Simulation summary

YLuO3 (P-3m1), Sr substituting for Lu, 1 in 6 by DFT-PBEsol => lattice parameter a 3.621 Å, c-axis lattice parameter 11.52 Å, average nearest-neighbor distance at the 7-coordinate dopant site 2.514 Å, lattice volume change on a per-atom basis 2.958 %
lautite (CuAsS) (Pnma), neutral Cu-on-As antisite, 24-atom cell by DFT-r2SCAN => electronic DOS in a window of about ±0.4 eV centered on the Fermi energy 0.271 states/eV per atom
Al(110) surface, 5.6 Å film by DFT-PBE => electronic DOS in a window of about ±0.2 eV centered on the Fermi energy 0.439 states/eV per atom
WTiCP (R3m, no. 160) by DFT-r2SCAN => V/N 12.7 A^3/atom
SnGeSe2 (P21/m), sheet, 1 layer by rev-vdW-DF2 => directional harmonic mean hole mass ⟨1/m_h*⟩⁻¹ 0.200 m₀
Ga2CO(11-20) surface (P3m1, no. 156), 9.9 Å film by MACE-MPA-0 (machine-learned potential) => surface energy per unit area 0.73 J/m²
PdNiGeSi (Pmn21) by PET-OMat-S (machine-learned potential) => bulk elastic modulus 136 GPa
TlGeF3 (P2_1/m, no. 11), nanosheet, 2 layers by rev-vdW-DF2 => average nearest-neighbour interatomic distance 2.068 Å, out-of-plane distance between the outermost atoms 12.14 Å, mean spacing of neighbouring layers 7.003 Å
FeCrS2 (P-3m1, no. 164) by RPBE => electronic DOS in a window of about ±0.4 eV centered on the Fermi energy 0.733 states/eV per atom, max. atomic spin moment m_s 3.010 μB
AlGa2PAs2(010) surface (Imm2, no. 44), 5.9 Å film by DFT-PBEsol => surface energy per unit area 0.74 J/m²
WSeTe, arsenic-on-selenium substitution (As_Se) in a sheet, 1 in 12 by r²SCAN+D3(BJ)-ATM (remark: doubtful: it includes the strain energy of another functional's geometry) => energy of substitution 1.74 eV
ScBiO3 (R3c), Pb substituting for Sc, 1 in 6 by DFT-r2SCAN => energy of substitution 7.98 eV
MnNa2Cl4 (Pbam, no. 55), neutral vacancy on the chlorine sublattice (V_Cl) (5-fold site), 28-atom cell by AM05 => net magnetic moment of the simulation cell (spin only) 19 μB, max. atomic spin moment m_s 4.101 μB
PdCo2(110) surface (I4/mmm, no. 139), 7.4 Å film by PET-OMat-S (machine-learned potential) => surface energy per unit area 1.94 J/m²
Ru2VY(110) surface (P4/mmm, no. 123), 6.5 Å film by DFT-PBEsol => electronic DOS in a window of about ±0.2 eV centered on the Fermi energy 0.863 states/eV per atom
AlGa2AsSb2(11-20) surface (P3m1, no. 156), 4.2 Å film by DFT-r2SCAN => average nearest-neighbour interatomic distance 2.507 Å, slab thickness between the outermost nuclei 2.888 Å, minimum atomic pair distance r_min 2.394 Å
Ni3CoSi8 (P4/mmm, no. 123), manganese-on-nickel substitution (Mn_Ni) (site 2 of 2), 1 in 12 by r²SCAN+rVV10 (remark: doubtful: it includes the strain energy of another functional's geometry) => energy of substitution 0.31 eV
Ta2VNbO10 (Amm2) by PET-OMat-S (machine-learned potential) => V/N 17.0 A^3/atom
SnZnMgO4 (Imma, no. 74), aluminum-on-tin substitution (Al_Sn), 1 in 4 by PET-OMat-S (machine-learned potential) => energy of substitution -1.88 eV
CoB(100) surface (Pnma, no. 62), 10.2 Å film by DFT (LDA) => theoretical band gap 0.00 eV [experiment: bulk CoB (Pnma): band gap = 0 eV (a metal, no gap)]
Au, slab cut parallel to the (111) plane, about 12 Å thick, with Ni for the outermost Au by DFT-PBE => magnetic moment per atom 0.27 Bohr magnetons per atom
Cd2STe(11-20) surface (R3m, no. 160), 8.9 Å film by PBE0@PBE => theoretical band gap 2.75 eV
As2Se3 (R-3m, no. 166) by PBE+D3(BJ) => V/N 22.3 A^3/atom [experiment: As2Se3 (P21/c): volume = 25.62 Å³/atom (diffraction)]
Rh3LiNa2O6 (C2/m, no. 12) by DFT-PBE => V/N 10.7 A^3/atom